HSE06 predicts that hexagonal ZnKAs (space group P6₃/mmc) has a computed energy band gap of 1.24 eV.

r²SCAN gives hexagonal Mo₂Nb₂SiC₃ (space group P6₃/mmc) a total magnetic moment per atom of 0.00 μ_B/atom.

r²SCAN gives trigonal AlLaSr₂Ge₂O₉ (space group P3m1) a mean atomic volume of 11.0 A^3/atom.

r²SCAN gives the (110) surface plane of tetragonal CdHgTe₂ (space group I-42d) a surface energy γ of 0.20 J/m^2.

Boltzmann equation in PET-MAD, on a structure that the potential relaxed and DFT didn't predicts that monoclinic SnPtO₄ (space group C2/m) (temperature: 300) has a mean LTC at 300 K (phonon Boltzmann equation, machine-learned force field) of 27.16 W/(m K), a largest principal value of the lattice thermal conductivity tensor at 300 K (machine learning interatomic potential, phonon BTE) of 53.92 W/(m K), a lattice thermal conductivity along the least conductive direction at 300 K (BTE, machine-learned potential) of 10.27 W/(m K), a MLIP-based Boltzmann-transport lattice thermal conductivity anisotropy (highest/lowest direction) at 300 K of 5.25, an average lattice thermal conductivity without isotope scattering at 300 K from the Boltzmann transport equation with a machine-learned interatomic potential of 27.70 W/(m K) and a mode-averaged relative phonon linewidth ⟨Γ/ω⟩ (MLFF + BTE, 300 K) of 0.70 %.

r2SCAN+rVV10 predicts that alpha-germanium telluride (space group R3m) has a volumetric mass density of 6.12 g/cm^3 and a cohesive energy of the solid of 3.33 eV/atom. As measured, it has a density of 6.2 g/cm³ (approximate) and a cohesive energy of 589 kJ/mol (heats of formation).

r2SCAN+U with independent particles and r2SCAN+U's gap, at long wavelengths predicts that WMo2O6 (space group P321) has an IPA birefringence Δn(0) in the static limit of 0.061 and an independent-particle refractive index in the long-wavelength limit of 2.60.

a thermal average over PBEsol's bands (fitted to HSE06's, with spin-orbit coupling) gives rhombohedral ScTlSe₂ (space group R-3m) (carriers: electrons) an electron conductivity mass m*_c from the HSE06 band structure of 0.883 m_e.

r2SCAN+rVV10 gives monoclinic Dy₅Se₆S (space group C2/m) a compression modulus of 76 GPa.

Boltzmann equation in PET-MAD, on a structure that the potential relaxed and DFT didn't gives tetragonal molybdenum monocarbide (space group I4₁md) (temperature: 300) (remark: without scattering by electrons; metallic, and in good metals electrons carry most of the heat; the lattice part leaves out scattering by electrons, so may be too high) a lattice thermal conductivity along the b axis at 300 K from the Boltzmann transport equation with a machine-learning potential of 76.81 W/(m K) and a c-axis lattice thermal conductivity at 300 K from the Boltzmann transport equation with a machine-learned potential of 53.61 W/(m K).

r²SCAN gives Fe5Ir3 (space group Cmmm) a computed energy band gap of 0.00 eV.

r²SCAN predicts that NiBe3 (space group P21/m) has a mean atomic volume of 8.3 A^3/atom.

GGA-PBEsol predicts that the (001) surface plane of tetragonal Al₂BaGe₂ (space group I4/mmm) has a work function of 1.89 eV.

HSE06 predicts that stannite CdCu₂SiTe₄ (space group I-42m) has a computed smallest valence-to-conduction band separation at the same k-point of 1.32 eV, a volumetric mass density of 5.72 g/cm^3 and an energy above the lowest-energy combination of other phases of -12 meV atom⁻¹. In the lab, it shows a density of 5.86 g/cm³ (stannite, 300 K, X-ray).

r²SCAN predicts that Ca4Ti2Ta3N9 (space group P2/m) has an E_form of -1.53 eV/atom.

r2SCAN+U gives orthorhombic Fe₄Sr₄O₁₁ (space group Cmmm) a mean atomic volume of 12.2 A^3/atom. In experiments on Fe4Sr4O11 (Cmmm), the volume is 12.17 Å³/atom (diffraction).